Sr$_{2}$YTaO$_{6}$ (P2$_{1}$/c) (at 8 gigapascals) was studied in DD-PBE0, where its calculated energy gap equals 6.1 eV. Measurements on Sr2YTaO6 (P21/c) at ambient pressure find an optical gap of 4.7 eV (at room temperature, from the onset of optical absorption). Within rev-vdW-DF2, TiCr5Tl2 (P-4m2) is found to have a calculated energy gap of 0.0 eV. LaLiCdAs$_{2}$ (P3m1) ((0001)-plane biaxial strain: +1.5%, cell clamped out of plane) was studied in DSH, where its calculated energy gap equals 1.3 eV. Within HSE06, Mg$_{3}$Hg$_{4}$STe$_{6}$ (R3m) is found to have a calculated energy gap of 0.9 eV. Ba$_{3}$Al$_{2}$In$_{4}$ (C2/m) (lattice parameters set to Sr$_{3}$Al$_{2}$In$_{4}$ values) was studied in HSEsol, where its calculated energy gap equals 0.0 eV. Cs2Rb2HgSb2 (R-3m) (+2% biaxial strain in the (0001) plane) was studied in RS-DDH, where its calculated energy gap equals 1.6 eV. Within HSE06, ZrIrCo$_{4}$ (F$\bar{4}$3m) (uniaxially strained by +1.5% along [001]) is found to have a calculated energy gap of 0.0 eV. GeBr$_{4}$ (I$\bar{4}$2m) (at 3 gigapascals) was studied in rVV10, where its calculated energy gap equals 1.9 eV.